Computed values

According to DFT (PBEsol), monoclinic AgAuS4 (space group P2/c, #13) (+2% biaxial strain in the (001) plane) has a cell volume per atom of 20.2 Å³ per atom.
According to DFT-LDA, tetragonal SnGe4Se3Te2 (space group I4mm, #107) has a cell volume per atom of 24.3 Å³ per atom.
At the MACE-MPA-0 (machine-learned potential) level, tetragonal Au2PtLu3 (space group P4/mmm, #123) shows a cell volume per atom of 21.3 Å³ per atom.
According to HSE06+D3(BJ), orthorhombic Ta2Se5 (space group Pmmn, #59) has a cell volume per atom of 30.2 Å³ per atom.
According to DFT (PBEsol), tetragonal Zn2CuMgSe4 (space group I-42m, #121) (+1% uniaxial strain along [100]) has a cell volume per atom of 22.7 Å³ per atom.
At the r2SCAN meta-GGA level, rhombohedral Fe3Pt2Co3 (space group R-3m, #166) shows a cell volume per atom of 12.8 Å³ per atom.
At the DFT (PBEsol) level, Ta2NbC3 (space group Cmmm) shows a cell volume per atom of 11.0 Å³ per atom.
According to rMS-RPBEl, Mg2In6N (space group Fm-3m) has a cell volume per atom of 23.6 Å³ per atom.
According to r2SCAN+D3(BJ), monoclinic Sb2STe2 (space group Cm, #8) has a cell volume per atom of 30.2 Å³ per atom.
At the r2SCAN+D4 level, triclinic C4H5BrN2O (space group P-1, #2) (at 1 GPa) shows a cell volume per atom of 10.2 Å³ per atom. In the lab, C4H5BrN2O (P-1) at ambient pressure shows a volume of 11.53 Å³/atom (293 K, diffraction).
According to r2SCAN+D3(BJ), monoclinic C5FeO5 (space group C2/c, #15) (-2% biaxial strain in the (001) plane) has a cell volume per atom of 14.7 Å³ per atom. In experiments on unstrained C5FeO5 (C2/c), the volume is 16.01 Å³/atom (diffraction).
According to HSE06 hybrid DFT, cubic NbBaS3 (space group Pm-3m, #221) (+0.5% biaxial strain in the (001) plane) has a cell volume per atom of 23.0 Å³ per atom.
According to PET-OMat-S (machine-learned potential), cubic Pt2Nb (space group Fd-3m, #227) has a cell volume per atom of 16.8 Å³ per atom. As measured, Pt2Nb (Immm) has a volume of 15.60 Å³/atom (diffraction).
At the DFT (PBEsol) level, cubic GeZrO3 (space group Pm-3m, #221) shows a cell volume per atom of 13.6 Å³ per atom.
According to MACE-MPA-0 (machine-learned potential), Nb4ZnC2As (space group P-6m2) (+0.75% biaxial strain in the (0001) plane) has a cell volume per atom of 14.8 Å³ per atom.
According to PET-OMAD-S (machine-learned potential), tetragonal Mo5NbTi2 (space group P4/mmm, #123) has a cell volume per atom of 15.5 Å³ per atom.
At the DFT (PBEsol) level, tetragonal CuPtSrGe2 (space group I-4m2, #119) shows a cell volume per atom of 19.0 Å³ per atom.
According to SevenNet-l3i5 (machine-learned potential), CdPbP2 (space group P-4m2) has a cell volume per atom of 28.4 Å³ per atom.
At the DFT (PBEsol) level, tetragonal ScCs2Cl5 (space group P4/mmm, #123) shows a cell volume per atom of 34.1 Å³ per atom.
According to DFT (PBEsol), NbRu2Zn (space group Fm-3m) has a cell volume per atom of 14.3 Å³ per atom.
According to r2SCAN+SOC, cubic GaHf4O8 (space group F-43m, #216) (-1% biaxial strain in the (001) plane) has a cell volume per atom of 14.9 Å³ per atom.
According to SevenNet-0 (machine-learned potential), monoclinic Cu7Al (space group P2/m, #10) has a cell volume per atom of 12.1 Å³ per atom.
At the EAM (force field) level, monoclinic Pd2Ni (space group C2/m, #12) (at 16 GPa) shows a cell volume per atom of 12.6 Å³ per atom.
According to DFT (PBEsol), hexagonal Bi2SnHf6 (space group P-62m, #189) has a cell volume per atom of 22.3 Å³ per atom.